Calculated properties

r2SCAN+rVV10 predicts that rhombohedral Pb3BiRb2 (space group R-3m) (remark: doubtful) has a N(E) within ~0.2 eV of EF of 0.494 states/eV per atom.
PBE+D3(BJ) predicts that tetragonal cuprous iodide (-2% uniaxial deformation along [110]) has a strain energy per atom of 0.090 meV atom⁻¹ and a uniaxial stress σ (positive in tension) of -0.062 GPa.
DFT (LDA) gives cubic BiAuPd2 (space group Fm-3m) a N(E) within ~0.2 eV of EF of 0.357 states/eV per atom and an avg. Fermi velocity vF of 8.046 10⁵ m/s.
DFT (LDA) predicts that WMoN2 (space group Pmm2) (+0.75% uniaxial strain along [100]) has a N(E) within ~0.2 eV of EF of 0.504 states/eV per atom, an avg. Fermi velocity vF of 5.680 10⁵ m/s, a strain energy per atom of 1.010 meV atom⁻¹ and a uniaxial stress σ (positive in tension) of 4.302 GPa.
DFT (PBEsol) predicts that an atomically thin sheet of As4P3Br3 (uniaxial strain of +1.2% parallel to the shortest primitive vector) (remark: doubtful) has an ionization energy of 5.42 eV.
GFN1-xTB (tight binding) predicts that hexagonal MoW3S8 (space group P-6m2) ((0001) plane strained biaxially by -1.2%) has a directionally averaged hole effective mass (harmonic mean) of 0.761 m_e, a strain energy per atom of 3.556 meV atom⁻¹ and a mean biaxial stress (tension positive) of -2.836 GPa.
vdW-DF-C09 gives murashkoite (iron monophosphide) ((010) plane strained biaxially by +2%) (remark: doubtful) a N(E) within ~0.2 eV of EF of 0.210 states/eV per atom.
DFT (r2SCAN) predicts that orthorhombic Mg4Cd3O7 (space group Imm2) has a ΔHf of -2.15 eV/atom.
WC predicts that orthorhombic BiInAg (space group Imm2) has a N(E) within ~0.2 eV of EF of 0.432 states/eV per atom and an avg. Fermi velocity vF of 9.205 10⁵ m/s.
MACE-MPA-0 (machine-learned potential) gives orthorhombic Nb3TaC4 (space group Cmmm) ((001) plane strained biaxially by +1%) a strain energy per atom of 4.392 meV atom⁻¹ and a mean biaxial stress (tension positive) of 6.088 GPa.
DFT (PBE) predicts that monoclinic ZnMg3S4 (space group Cm) has a calculated density of 2.476 g/cm^3, an average nearest-neighbor distance ⟨dNN⟩ of 2.412 Å, an a of 14.65 Å, a length of lattice vector b of 3.995 Å, a lattice constant c of 6.925 Å and an angle β between the conventional lattice vectors a and c of 118.2 °.
Measurements on unstrained Cr2NaK3O8 (P-3m1) find a highest zone-centre phonon of 943.5 cm⁻¹ (powder, 297 K, infrared absorption). DFT (PBEsol) gives glaserite-type Cr2NaK3O8 (+3% uniaxial deformation along [0001]) (remark: without LO-TO splitting) an ω_max(Γ) of 977 1/cm.
GFN1-xTB (tight binding) gives monoclinic ZrSi7C8 (space group Pm) a directionally averaged hole effective mass (harmonic mean) of 4.085 m_e.
HSE06@PBE predicts that hexagonal SnSiO4 (space group P-6m2) has a calculated min. direct gap of 4.701 eV.
MACE-MPA-0 (machine-learned potential) predicts that tetragonal NiIrSi4 (space group P4/mmm) has an elastic stiffness constant C44 of 44.81 GPa, a Hill-averaged Poisson ratio of 0.391, a speed of sound (longitudinal, polycrystalline) of 5.686 km s⁻¹, a polycrystalline transverse sound velocity of 2.410 km s⁻¹ and a Debye temperature (elastic) of 332.4 K.
DFT (PBEsol) gives Rb2GeSe3 (space group C2/m) (-1.6% uniaxial strain along [001]) a directionally averaged hole effective mass (harmonic mean) of 1.413 m_e, a strain energy per atom of 0.792 meV atom⁻¹ and a uniaxial stress σ (positive in tension) of -0.349 GPa.